formula  symmetry  system  theory  remark  result  lab value
TaMoSe4  -  Nb dopant on a Ta site in a sheet, doped with 16.7% niobium  GGA-PBE  -  height between the outermost atoms 3.361 Å; mean distance from the doped site to its 6 nearest neighbours 2.597 Å; change in area per atom 0.014 %  -
3R-NbSe2  R3m  sheet, 3 layers  DFT-LDA  -  work function 5.8 eV  NbSe2 (P63/mmc): work function 5.9 eV
ordered TlSe0.25S0.75  Fmm2, No. 42  -  optB86b-vdW  doubtful: it includes the strain energy of another functional's geometry  energy of formation -0.3 eV per atom  -
MoSSe  P-3m1, No. 164  two-dimensional crystal, thickness 1 layer  PBE+D3(BJ)  doubtful  electron affinity 3.6 eV  -
CeFeCoP2  I-4m2  (100) surface, 3.7 Å film  GGA-PBE  doubtful  density of states within about 0.2 eV of the Fermi level 1.146 states/eV per atom  -
YSc2In2N5 (010) surface  Imm2, No. 44  9.2 Å thick layer  GGA-PBE  -  ionization potential 3.7 eV  -
zinc telluride  I-4m2, No. 119  Cl dopant on a Te site, 25% Cl doping, +1.2% biaxial strain in the (001) plane  r²SCAN  doubtful  net spin moment of the cell 0.232 μB; largest spin moment on one atom 0.019 μB  -
boron nitride  Fmm2, No. 42  two-dimensional crystal, 3 ML  TPSS  -  ionization potential 5.7 eV  -